DFT results

HSE06 predicts that Mg2CdO3 (Immm) has a calculated band gap E<sub>g</sub> of 3.3 eV.
HSE06 predicts that orthorhombic Ag2 S4 Sn1 Sr1 (#23) has a calculated band gap E<sub>g</sub> of 1.1 eV.
HSE06 gives monoclinic La1 O9 V3 (#11) a calculated band gap E<sub>g</sub> of 4.3 eV.
r2SCAN gives cubic holmium hexaboride (HoB<sub>6</sub>) (#221) (remark: 4f levels left out) a calculated band gap E<sub>g</sub> of 0.0 eV. As measured, it has a band gap of 0 eV (metallic, no gap).
HSE06 predicts that tungstenite (tungsten(IV) sulfide) (#194) has a calculated band gap E<sub>g</sub> of 1.6 eV. In experiments on WS2 (P63/mmc), the band gap is 1.35 eV (indirect, bulk).
HSE06 predicts that La<sub>3</sub>Al<sub>5</sub>O<sub>12</sub> garnet has a calculated band gap E<sub>g</sub> of 5.2 eV.
HSE06 predicts that orthorhombic N6 W1 Zr3 (#45) has a calculated band gap E<sub>g</sub> of 2.3 eV.
r2SCAN predicts that cubic In3 La1 (#221) has a calculated band gap E<sub>g</sub> of 0.0 eV. Measurements on it find a band gap of 0 eV (AuCu3 type, a metal, no gap).
DD-RSH-CAM with spin-orbit coupling predicts that ZnAlON (Pna21) has a calculated band gap E<sub>g</sub> of 4.6 eV.
G0W0 with spin-orbit coupling predicts that tetragonal Ba1 La2 O7 Sc2 (#136) has a calculated band gap E<sub>g</sub> of 6.1 eV.
r2SCAN gives tetragonal Hf1 Nb1 Sn1 (#139) a calculated band gap E<sub>g</sub> of 0.0 eV.
r2SCAN gives hexagonal Nb3 Se4 (#176) a calculated band gap E<sub>g</sub> of 0.0 eV. In experiments on it, the band gap is 0 eV (Nb3Te4 type, a metal, no gap).
HSE06 predicts that CdBeSe2 (Pna21) has a calculated band gap E<sub>g</sub> of 2.9 eV.
r²SCAN+U gives monoclinic Cr1 Mo1 O4 (#12) a calculated band gap E<sub>g</sub> of 1.5 eV.
HSE06 predicts that triclinic Bi1 O6 V1 Zn2 (#2) has a calculated band gap E<sub>g</sub> of 4.0 eV. When Bi1 O6 V1 Zn2 (P-1) is measured, the band gap is 2.4 eV (powder, diffuse reflectance).
r²SCANh predicts that monoclinic Ca2 O8 Sn3 (#12) has a calculated band gap E<sub>g</sub> of 4.2 eV.